Simulation summary

compound  space group  system  functional  cell volume per atom [Å³/atom]  observed
Cl (chlorine)  #61  under 8 GPa  MACE-MPA-0+D3(BJ) (machine-learned potential)  20.2  Cl (Cmce) at ambient pressure: volume 27.53 Å³/atom (22 K, diffraction)
Zr2TaVGe2  Immm  -  GGA-PBEsol  17.2  -
LiCu4In  F-43m  -  r²SCAN  13.9  -
rock-salt YTe  Fm-3m  -  HSE  28.9  volume 28.57 Å³/atom (diffraction)
Cd5Pb2SeTe6  #160  -  MACE-MPA-0 (machine-learned potential)  29.9  -
C2N2S2Se  #62  under 1.5 GPa  PET-OMat-S+D3(BJ) (machine-learned potential)  17.4  C2N2S2Se (Pnma) at ambient pressure: volume 20.39 Å³/atom (diffraction)
Co6NiGe  #187  +1.5% isotropic strain within the (0001) plane  r²SCAN  11.2  -
PtMn3  #223  magnetic ordering: UUD  GGA-PBEsol  12.3  PtMn3 (Pm-3m): volume 14.08 Å³/atom (diffraction)